Computed values

compound  symmetry  experiment  functional  remark  highest Γ-point phonon frequency [cm⁻¹]
1T-TiSe2  P-3m1, no. 164  -  revPBE+D3  without LO-TO splitting  328
YAG (Y3Al5O12)  -  highest zone-centre phonon = 857 cm⁻¹ (garnet, powder, 300 K, Raman spectroscopy)  r2SCAN, harmonic  without LO-TO splitting  868
LiNiPO4  Pnma  -  r2SCAN+D4  without LO-TO splitting  1138
rock-salt RbBr  Fm-3m, no. 225  RbBr (Fm-3m): highest zone-centre phonon = 88 cm⁻¹ (film, far-infrared transmission)  rVV10  without LO-TO splitting  96
Sn4As3  R-3m, no. 166  Sn4As3 (R3m): highest zone-centre phonon = 178 cm⁻¹ (single crystal, polarized Raman)  DFT (LDA)  without LO-TO splitting  168
SrFe2As2  I4/mmm  highest zone-centre phonon = 264 cm⁻¹ (tetragonal ThCr2Si2 type, 300 K, polarized Raman scattering)  BLYP  without LO-TO splitting  248
rock-salt RbI  Fm-3m, no. 225  RbI (Fm-3m): highest zone-centre phonon = 76 cm⁻¹ (film, far-infrared transmission)  DFT-PBEsol  without LO-TO splitting  74
scheelite-type CaWO4  -  highest zone-centre phonon = 911 cm⁻¹ (room-temperature Raman scattering)  PET-OMAD, harmonic, on a structure that the potential relaxed and DFT didn't  without LO-TO splitting  898